First-principles data

[LAK] A15 V3Sb (space group Pm-3n) (remark: doubtful): average DOS within approximately ±0.2 eV of the Fermi level = 0.478 states/eV per atom
[LDA (VWN)] cubic lithium (space group Fm3̄m): average DOS within approximately ±0.2 eV of the Fermi level = 0.505 states/eV per atom, average Fermi velocity = 7.819 10⁵ m/s
[revTPSS] orthorhombic Mo₂TaNb (space group Cmmm): average DOS within approximately ±0.2 eV of the Fermi level = 0.661 states/eV per atom, average Fermi velocity = 6.300 10⁵ m/s
[DFT (r2SCAN)] CrB-type niobium monoboride: average DOS within approximately ±0.2 eV of the Fermi level = 0.226 states/eV per atom, average Fermi velocity = 6.144 10⁵ m/s, isotropically averaged Drude plasma energy = 4.891 eV, directionally averaged resistivity–mean free path product = 14.26 10⁻¹⁶ Ω m²
[BLYP] C54 TiSi2 (space group Fddd), +2% biaxial strain in the (001) plane, other dimensions held: average DOS within approximately ±0.2 eV of the Fermi level = 0.390 states/eV per atom, E(ε) − E(0) = 8.944 meV per atom, mean in-plane stress σ_∥ (positive = tensile) = 4.569 GPa
[DFT (r2SCAN)] tetragonal WTiGe₂ (space group P4mm): average DOS within approximately ±0.2 eV of the Fermi level = 0.479 states/eV per atom, average Fermi velocity = 5.233 10⁵ m/s, Hill-averaged shear modulus G_H = 91.07 GPa, E_Hill = 231.5 GPa, C11 = 259.5 GPa, C12 = 102.7 GPa
[optB88-vdW] β′-AgMg, +1.6% biaxial strain in the (110) plane: average DOS within approximately ±0.2 eV of the Fermi level = 0.284 states/eV per atom, average Fermi velocity = 12.88 10⁵ m/s, isotropically averaged Drude plasma energy = 8.496 eV, directionally averaged resistivity–mean free path product = 9.297 10⁻¹⁶ Ω m², mean in-plane stress σ_∥ (positive = tensile) = 2.191 GPa
[DFT (LDA)] L12 Pt3Sn (space group Pm-3m): average DOS within approximately ±0.2 eV of the Fermi level = 0.300 states/eV per atom, average Fermi velocity = 3.192 10⁵ m/s
[DFT (LDA)] rhombohedral dicalcium nitride (space group R3̄m), at 3 GPa: average DOS within approximately ±0.2 eV of the Fermi level = 0.314 states/eV per atom, average Fermi velocity = 4.312 10⁵ m/s
[DFT (r2SCAN)] fcc aluminum, -1.5% biaxial strain in the (001) plane: average DOS within approximately ±0.2 eV of the Fermi level = 0.339 states/eV per atom, average Fermi velocity = 15.60 10⁵ m/s, isotropically averaged Drude plasma energy = 12.39 eV, intraband plasma frequency ω_p (E ∥ ab) = 12.31 eV, free-carrier plasma energy in the c direction = 12.55 eV, directionally averaged resistivity–mean free path product = 5.377 10⁻¹⁶ Ω m²; vs observed: unstrained Al (Fm-3m): plasma energy = 14.98 eV, plasma energy = 15.1 eV (Drude plasma energy), product of resistivity and mean free path = 7.6 10⁻¹⁶ Ω m² (single crystal, by Fuchs' model, residual resistivity against thickness); unstrained Al (fcc, Fm-3m): plasma energy = 14.75 eV (optical)
[WC] rhombohedral TiWN (space group R3m), on the lattice of WMoN: average DOS within approximately ±0.2 eV of the Fermi level = 0.724 states/eV per atom, average Fermi velocity = 3.269 10⁵ m/s
[DFT (r2SCAN)] rock salt niobium carbide (space group Fm3̄m), +3% biaxial strain in the (001) plane, other dimensions held: average DOS within approximately ±0.2 eV of the Fermi level = 0.381 states/eV per atom, average Fermi velocity = 7.990 10⁵ m/s, isotropically averaged Drude plasma energy = 7.325 eV, intraband plasma frequency ω_p (E ∥ ab) = 7.267 eV, free-carrier plasma energy in the c direction = 7.441 eV, directionally averaged resistivity–mean free path product = 7.408 10⁻¹⁶ Ω m²
[DFT (PBEsol)] ZrHfCN (space group P4/mmm): average DOS within approximately ±0.2 eV of the Fermi level = 0.234 states/eV per atom, average Fermi velocity = 8.520 10⁵ m/s, Hill-averaged shear modulus G_H = 193.6 GPa, E_Hill = 465.6 GPa, C11 = 508.5 GPa, C12 = 166.1 GPa
[DFT (r2SCAN)] rock salt lanthanum antimonide (space group Fm3̄m): average DOS within approximately ±0.2 eV of the Fermi level = 0.071 states/eV per atom
[DFT (PBE)] orthorhombic CuAl (space group Pmma): average DOS within approximately ±0.2 eV of the Fermi level = 0.196 states/eV per atom
[DFT (r2SCAN)] L12 Ir₃Hf, +2.4% biaxial strain in the (001) plane, other dimensions held: average DOS within approximately ±0.2 eV of the Fermi level = 0.689 states/eV per atom, average Fermi velocity = 4.861 10⁵ m/s, isotropically averaged Drude plasma energy = 5.703 eV, intraband plasma frequency ω_p (E ∥ ab) = 5.559 eV, free-carrier plasma energy in the c direction = 5.982 eV, directionally averaged resistivity–mean free path product = 8.563 10⁻¹⁶ Ω m²
[LAK] P-AlTi₃C: average DOS within approximately ±0.2 eV of the Fermi level = 0.568 states/eV per atom
[DFT (LDA)] NiAs-type CuSn: average DOS within approximately ±0.2 eV of the Fermi level = 0.456 states/eV per atom
[r2SCAN+rVV10] antiperovskite Ca₃NGe: average DOS within approximately ±0.2 eV of the Fermi level = 0.714 states/eV per atom
[DFT (PBEsol)] Zn3Au (space group Fm-3m): average DOS within approximately ±0.2 eV of the Fermi level = 0.203 states/eV per atom, average Fermi velocity = 14.26 10⁵ m/s
[DFT (r2SCAN)] shandite-type Ni3Sn2S2 (space group R-3m): average DOS within approximately ±0.2 eV of the Fermi level = 0.438 states/eV per atom
[LDA (VWN)] LiRhGa2 (space group Fm-3m): average DOS within approximately ±0.2 eV of the Fermi level = 0.390 states/eV per atom, average Fermi velocity = 8.111 10⁵ m/s
[DFT (PBE)] Cu (space group Fm-3m), -0.75% biaxial strain in the (001) plane: average DOS within approximately ±0.2 eV of the Fermi level = 0.303 states/eV per atom, average Fermi velocity = 10.92 10⁵ m/s, isotropically averaged Drude plasma energy = 8.957 eV, intraband plasma frequency ω_p (E ∥ ab) = 8.955 eV, free-carrier plasma energy in the c direction = 8.962 eV, directionally averaged resistivity–mean free path product = 6.733 10⁻¹⁶ Ω m²; vs observed: unstrained Cu (Fm-3m): plasma energy = 9.3 eV (bulk, Drude parameter), plasma energy = 8.7 eV (Drude fit with constant interband permittivity), plasma energy = 9.3 eV (bulk)
[DFT (PBEsol)] WC-type tantalum carbide: average DOS within approximately ±0.2 eV of the Fermi level = 0.809 states/eV per atom, average Fermi velocity = 3.758 10⁵ m/s, Hill-averaged shear modulus G_H = 146.6 GPa, E_Hill = 380.2 GPa, C11 = 536.3 GPa, C12 = 183.9 GPa; vs observed: TaC (Fm-3m): shear modulus = 221 GPa, Young's modulus = 537 GPa (room-temperature experiment of Brown et al. 1966)